According to DFT (PBEsol), ordered Cd0.5Zn0.5Te (P-4m2, #115) has a density of 5.793 g/cm³, a mean distance to the nearest neighbour of 2.703 Å, a lattice constant a of 4.430 Å, a lattice constant c of 12.65 Å and a mean distance from the Te site to its 4 nearest neighbours of 2.723 Å.
According to DFT (PBEsol), rhombohedral Al4C3 has a volume of 11.5 Å³/atom. Experimentally, it has a volume of 11.42 Å³/atom (diffraction).
At the DFT (r2SCAN) level, Al3Ag (P4/mmm) shows a bulk modulus of 98 GPa.
At the DFT (r2SCAN) level, B1 LiCl (under biaxial strain of +3.6% in the (001) plane) shows a mean electron mass of 0.46 m_e.
According to LDA (VWN), Sc3Rh2Au (P-3m1, #164) has a density of states within about 0.4 eV of the Fermi level of 0.641 states/eV per atom.
According to DFT (r2SCAN), rock-salt MgS (Fm-3m) (+1.5% uniaxial strain along [110]) has an energy relative to the unstrained cell of 1.689 meV/atom and a uniaxial stress, positive in tension of 2.041 GPa.
According to MACE-MPA-0 (machine-learned potential), HfTiNbN3 (I4mm, #107) has an elastic constant C44 of 74.13 GPa, a Poisson's ratio (Hill average) of 0.321, a longitudinal speed of sound in a polycrystal of 6.727 km/s, a transverse speed of sound in a polycrystal of 3.458 km/s and an elastic Debye temperature of 520.1 K.
According to DFT (PBEsol), AgNCO (R3m, #160) has an elastic Debye temperature of 125.9 K.
At the DFT (PBEsol) level, B1 RbI shows a Poisson's ratio (Hill average) of 0.295, a longitudinal speed of sound in a polycrystal of 2.235 km/s, a transverse speed of sound in a polycrystal of 1.206 km/s and an elastic Debye temperature of 109.8 K. When it is measured, the Poisson's ratio is 0.304 (NaCl structure, polycrystal, 298 K, Voigt-Reuss-Hill average of single-crystal constants, from single-crystal elastic constants), the longitudinal speed of sound is 2.245 km/s (298 K), the transverse speed of sound is 1.2 km/s (at 298 K) and the Debye temperature is 103 K (0 K).
At the optB86b-vdW level, vacancy-ordered double perovskite Cs2TeI6 (under biaxial strain of +1.6% in the (001) plane) shows a theoretical smallest direct gap of 1.541 eV.
At the r2SCAN+rVV10 level, NaYS2 (R-3m, #166) shows a volume of 22.3 Å³/atom. As measured, it has a volume of 22.49 Å³/atom (302 K, diffraction).
At the DFT (PBEsol) level, InP (under biaxial strain of +1.5% in the (111) plane) shows a longitudinal speed of sound in a polycrystal of 4.703 km/s, a transverse speed of sound in a polycrystal of 2.622 km/s and an elastic Debye temperature of 293.9 K. When unstrained InP (F-43m) is measured, the longitudinal speed of sound is 5.13 km/s, the transverse speed of sound is 3.08 km/s and the Debye temperature is 425 K.